PBE+D3(BJ) predicts that GaSiGe2 (P2) (remark: doubtful) has a density of states within about 0.4 eV of the Fermi level of 0.334 states/eV per atom.
In experiments on LaB6 (Pm-3m), the volume is 10.26 Å³/atom (diffraction). r2SCAN gives LaB6 (Pm-3m) a volume of 10 Å³/atom.
PBEsol predicts that LiCaGa (P-6m2) (-2.4% biaxial strain in the (0001) plane, other dimensions held) (remark: doubtful) has an energy relative to the unstrained cell of 7.728 meV/atom.
PBE+U predicts that SrCr2Si2O8 (P-3c1) has a calculated gap between filled and empty bands at the mesh's k-points, which can be wider than the band gap (0 if under 0.1 eV) of 2.22 eV.
PBE predicts that a two-dimensional (2D) nanosheet of AlIn4GaS6 (lattice parameters set to AlIn4GaSe6 values) (remark: doubtful) has an electron affinity of 4.9 eV.
PBEsol predicts that Mg2Pd3O8 (P63mc) (sheared by +3.38% between the [1-100] and [0001] axes) has a calculated smallest direct gap of 0.808 eV.
Experiment gives ZnS (F-43m) a highest zone-centre phonon of 277 cm⁻¹ (Raman scattering at room temperature). PET-MAD-S 1.6 (machine-learned potential) predicts that hexagonal ZnS (remark: without LO-TO splitting) has a highest zone-center phonon frequency of 334 cm-1.
PBEsol predicts that rhombohedral In2O3 (+2.25% strain along [11-20], no Poisson relaxation) has a uniaxial stress, positive in tension of 6.044 GPa.
r2SCAN predicts that InGaO3 (Cm) (+2% strain along [010], no Poisson relaxation) (remark: doubtful: it includes the strain energy of another functional's geometry) has an energy relative to the unstrained cell of 4.810 meV/atom.
LAK predicts that In2Ga2AsP3 (R3m) (remark: doubtful: it includes the strain energy of another functional's geometry) has a formation energy of -0.5 eV/atom.
r2SCAN predicts that La3Pt3Bi4 (I-43d) has a lattice constant a of 10.23 Å, a density of 11.41 g/cm³ and a mean distance to the nearest neighbour of 2.942 Å.
GFN1-xTB (tight binding) gives MoSSe (P63mc) (+1.6% biaxial strain in the (0001) plane) (remark: doubtful: it relaxed to a cell whose proportions differ from the given one's by over 8%) a lowest optical phonon at the zone centre (negative if imaginary) of 15.54 cm⁻¹.
r2SCAN+D3(BJ) predicts that AlB3P4 (Imm2) has a formation energy of 0.2 eV/atom.
PBE predicts that W3MoO12 (P4) has a mean electron effective mass of 0.23 m_e.
PBEsol predicts that BaSrHf2O6 (P4/mmm) (-1.5% biaxial strain in (001), no Poisson relaxation) has a mean in-plane stress, positive in tension of -7.174 GPa.
MACE-MPA-0 (machine-learned potential) predicts that Ba2AlSbO6 (P4/mmm) (remark: without LO-TO splitting) has a highest zone-center phonon frequency of 650 cm-1.
LDA gives Sc3LaB (Pm-3m) (on the lattice of Sc3LaN) a mean distance to the nearest neighbour of 2.457 Å and a mean distance from the B site to its 6 nearest neighbours of 2.269 Å.
PET-MAD-S 1.6 (machine-learned potential) predicts that cubic perovskite LiBaH3 has a shear modulus (Hill average) of 42.08 GPa, a Young's modulus (Hill average) of 90.34 GPa, an elastic constant C11 of 81.71 GPa, an elastic constant C12 of 12.08 GPa, an elastic constant C44 of 47.77 GPa and a Poisson's ratio (Hill average) of 0.073.
Experimentally, unstrained Cs2CuNbSe4 (Fddd) has a volume of 33.39 Å³/atom (293 K, diffraction). PET-OMat-S (machine-learned potential) predicts that Cs2CuNbSe4 (Fddd) ([001] axis strained uniaxially by +1.5%) has a volume of 36 Å³/atom.
PBEsol predicts that TiVGe4 (F222) (biaxially strained by -0.8% in the (001) plane) has a longest distance from V to its first shell of neighbours of 2.806 Å and a strain normal to the (001) plane of 0.429 %.
r2SCAN predicts that CsTaS3 (P63mc) (biaxially strained by -1% in the (0001) plane) has an energy relative to the unstrained cell of 0.933 meV/atom and a mean in-plane stress, positive in tension of -0.447 GPa.
PBE predicts that BaTiS2H2 (Pmm2) has a mean electron effective mass of 0.54 m_e.
PBE0 predicts that InAl3N4 (Cm) has a calculated smallest direct gap of 4.428 eV.
PBE gives LaGdO2S (P3m1) (+3% uniaxial strain along [11-20], other dimensions held) a net magnetic moment of 1.4 μB/atom.